## SrCu2Si2 (space group I4/mmm)
DFT-r2SCAN results
room-temperature resistivity: 10 μΩ-cm

## Pd2CuSn (space group P4/mmm)
DFT-r2SCAN results
room-temperature resistivity: 11 μΩ-cm

## Ni2Ga2Sn (space group P-3m1)
DFT-PBEsol results
room-temperature resistivity: 13 μΩ-cm

## WNi3 (space group Pm-3n)
DFT-r2SCAN results
remark: doubtful
room-temperature resistivity: 41 μΩ-cm

## Y2PtTe (space group R3m)
DFT-r2SCAN results
remark: doubtful
room-temperature resistivity: 76 μΩ-cm

## MgZr3 (space group Pm-3m)
DFT-PBEsol results
room-temperature resistivity: 62 μΩ-cm

## MgV4AlC2 (space group P-6m2)
DFT-r2SCAN results
room-temperature resistivity: 43 μΩ-cm

## LaRh2Ge2 (space group I4/mmm)
DFT-PBEsol results
room-temperature resistivity: 25 μΩ-cm

## Ta3HfC4 (space group Pmmm), on the lattice of Ta3TiC4
DFT-r2SCAN results
room-temperature resistivity: 18 μΩ-cm

## SrAgGa (space group Imm2)
DFT-PBEsol results
room-temperature resistivity: 34 μΩ-cm

## ScPdAg (space group I4mm)
DFT-PBEsol results
room-temperature resistivity: 16 μΩ-cm

## W3Nb (space group Pm-3n)
DFT-PBEsol results
room-temperature resistivity: 39 μΩ-cm

## WNbC2 (space group P31m)
DFT-r2SCAN results
room-temperature resistivity: 52 μΩ-cm

## Si2GeSn (space group Cm)
DFT-r2SCAN results
room-temperature resistivity: 16 μΩ-cm

## Zr2CS MAX phase, -3% biaxial strain in the (10-10) plane
DFT-PBEsol results
room-temperature resistivity: 13 μΩ-cm
expt.: unstrained Zr2CS (211 MAX phase, hexagonal, P63/mmc): resistivity = 176 μΩ cm (ceramic, 99.2% dense, 293.15 K, four-probe)

## CaAl2Cu4 (space group I4/mmm)
DFT-r2SCAN results
room-temperature resistivity: 9 μΩ-cm

## CaNi2Ga (space group R-3m)
DFT-PBEsol results
room-temperature resistivity: 12 μΩ-cm

## NbVMo2 (space group Fm-3m)
DFT-r2SCAN results
room-temperature resistivity: 6 μΩ-cm

## Ta2WVC4 (space group Amm2)
DFT-PBEsol results
room-temperature resistivity: 64 μΩ-cm

## HfTiCSb (space group P-6m2)
DFT-r2SCAN results
room-temperature resistivity: 29 μΩ-cm

## RhCu2Zn4 (space group I4/mmm)
DFT-PBEsol results
room-temperature resistivity: 17 μΩ-cm

## SrTi2Pt2 (space group I4/mmm), on the lattice of SrZr2Pt2
DFT-r2SCAN results
room-temperature resistivity: 31 μΩ-cm

## Ba2Sb (space group Fm-3m)
DFT-PBEsol results
remark: doubtful: two programs disagree under PBEsol
room-temperature resistivity: 63 μΩ-cm

## BaAuGa2Si (space group I4mm)
DFT-PBEsol results
room-temperature resistivity: 29 μΩ-cm

## Pd7Ga (space group Fm-3m), on the lattice of Pd7Sn
DFT-PBEsol results
room-temperature resistivity: 23 μΩ-cm

## HfLi2 (space group P6/mmm)
DFT-PBEsol results
room-temperature resistivity: 34 μΩ-cm

## MoN (space group P63/mmc), at 6 GPa
DFT-PBEsol results
room-temperature resistivity: 13 μΩ-cm

## Ni6GeSi2 (space group P-6)
DFT-PBEsol results
room-temperature resistivity: 15 μΩ-cm

## Mg2Sc2Ag3 (space group R-3m), on the lattice of Mg2Sc2Pt3
DFT-PBEsol results
room-temperature resistivity: 28 μΩ-cm

## Sc4SiSeS2 (space group P2/m)
DFT-r2SCAN results
room-temperature resistivity: 23 μΩ-cm

## VS (space group P-6m2)
DFT-PBEsol results
room-temperature resistivity: 14 μΩ-cm

## AuCu5 (space group P4/mmm)
DFT-PBEsol results
room-temperature resistivity: 3 μΩ-cm